We ran PBE on rock-salt HfN (Fm-3m) (-1.2% biaxial strain in the (001) plane) and found that its calculated band-gap energy is 0.00 eV. In the lab, unstrained HfN (Fm-3m) shows a band gap of 0 eV (a metal, no gap).
When FeCo₂NiB₄ (Amm2) (+2.4% strain applied along the [001] axis) is calculated with PBEsol, the lattice constant a is 5.996 Å, the cell parameter along the b axis is 2.803 Å, the length of lattice vector c is 7.360 Å, the mass density is 7.401 g/cm^3, the mean nearest-neighbour (NN) spacing is 1.960 Å and the distance from iron to the closest atom in its first coordination shell is 2.089 Å.
We ran HSE06+D3(BJ)-ATM on B₅AlN₆ (P3m1) and found that its calculated smallest direct gap is 6.029 eV.
When InS (I4/mcm) (+1.5% strain applied along the [001] axis) is calculated with HSE06@PBE, the calculated band-gap energy is 0.83 eV. As measured, unstrained InS (orthorhombic, Pnnm) has a band gap of 2.07 eV (4.2 K).
We ran rev-vdW-DF2 on TiPtS₂Se₂ (P2/m) (remark: doubtful: the gap is so narrow that the bands may be crossed or inverted) and found that its calculated band-gap energy is 0.07 eV.
When Mg2SSe (P-4m2) (+2.4% biaxial strain in the (001) plane) is calculated with PBE, the cell volume per atom is 25.2 Å3/atom.
When HfMo3N4 (P-3m1) is calculated with PBEsol, the lattice constant a is 2.876 Å, the length of lattice vector c is 11.40 Å, the mass density is 10.62 g/cm^3, the mean nearest-neighbour (NN) spacing is 2.176 Å, the distance from nitrogen to the closest atom in its first coordination shell is 2.165 Å and the d_max from N to its first coordination shell is 2.244 Å.
When CoAsP (P21) (-3.6% biaxial strain in the (001) plane) is calculated with PBE, the cell volume per atom is 13.7 Å3/atom.
We ran PBE on Ta₂WCN₂ (Amm2) and found that its density of states N(E) averaged over approximately EF ± 0.2 eV is 0.141 states/eV per atom.
When CaPbC₂O₆ (R-3) is calculated with MACE-MPA-0 (machine-learned potential) (remark: without LO-TO splitting), the highest optical phonon frequency at Γ is 1392 cm-1.
We ran SevenNet-l3i5+D3(BJ) (machine-learned potential) on Ca2AlTaO6 (P4/mmm) and found that its cell volume per atom is 11.7 Å3/atom.
When zinc-blende AlP (F-43m) ((110) biaxial strain, ε∥ = +2.4%, ε⊥ = 0) is calculated with PBE+D3(BJ), the strain energy is 14.83 meV per atom and the average in-plane stress (σxx + σyy)/2 (tensile > 0) is 4.668 GPa.
When Ba₂PbO₄ (Pbam) (in the unit cell of Sr₂PbO₄) is calculated with PBEsol, the static dielectric constant ε0 is 12.8.
When LiBiWO₆ (Imma) is calculated with r2SCAN+rVV10, the reciprocal of the direction-averaged inverse hole effective mass is 5.345 m_0.
When Zn5S2Se2Te (R3m) is calculated with Stillinger-Weber (force field), the cell volume per atom is 22.9 Å3/atom.
We ran SCAN on KNbS₃ (R3m) (remark: doubtful: it includes the strain energy of another functional's geometry) and found that its heat of formation is -1.21 eV atom⁻¹.
We ran r2SCAN+rVV10 on Sc4BN5 (C2/m) and found that its calculated band-gap energy is 0.51 eV.
When Mg₄Zn₃O₇ (R3m) is calculated with vdW-DF2 (remark: doubtful: it includes the strain energy of another functional's geometry), the heat of formation is -2.47 eV atom⁻¹.
We ran GW (G0W0@PBE) on B1 BaSe and found that its calculated smallest direct gap is 3.276 eV. Experimentally, it has a smallest direct gap of 3.66 eV (NaCl type, single crystal, 2 K, direct gap at X point).
When InGaN2 (P4/mmm) (at 20 GPa) is calculated with SevenNet-l3i5 (machine-learned potential), the cell volume per atom is 10.7 Å3/atom.
When YHf₂Zr (P-6m2) (P = 1 GPa) is calculated with PBEsol, the volume change is -1.140 %.
We ran PET-MAD-S 1.6 (machine-learned potential) on CdMg₄S₃Se₂ (R3m) and found that its cell volume per atom is 24.6 Å3/atom.
We ran PBE on α-PbO2-type SnO₂ (Pbcn) (P = 6 GPa) and found that its cell volume per atom is 11.9 Å3/atom. In experiments on SnO2 (P42/mnm) at ambient pressure, the volume is 11.91 Å³/atom (diffraction).
We ran PBE on W₂MoS₉ (Cmmm) and found that its cell volume per atom is 27.9 Å3/atom.
We ran r²SCAN on W5Mo3 (P2) (at 4 GPa) and found that its d_max from Mo to its first coordination shell is 2.732 Å and its volume change is -1.279 %.
We ran PBE on Ag11CuSn4 (Pm) and found that its heat of formation is -0.01 eV atom⁻¹.
When PbSiF₆ (R-3) ((10-10) in-plane biaxial strain of +1%) is calculated with HSE06@PBE, the calculated band-gap energy is 7.32 eV.
We ran LDA on InGaAsBi (R3m) and found that its heat of formation is -0.09 eV atom⁻¹.
We ran PBE+U on Na2Sb2Ni2O7 (C2/m) and found that its heat of formation is -1.42 eV atom⁻¹.
When CdMnZnS₃ (Imm2) ((001) in-plane biaxial strain of +1.5%) is calculated with PBEsol, the maximum site-projected spin moment is 3.908 μ_B, the strain energy is 1.596 meV per atom and the average in-plane stress (σxx + σyy)/2 (tensile > 0) is 0.852 GPa.
When Ga₆SbBi₅ (Cm) (-1.5% strain applied along the [010] axis) is calculated with PBEsol, the cell volume per atom is 30.9 Å3/atom.
We ran MACE-MPA-0 (machine-learned potential) on LaYO₃ (P-3m1) ((0001) in-plane biaxial strain of +3.6%) and found that its cell volume per atom is 15.5 Å3/atom.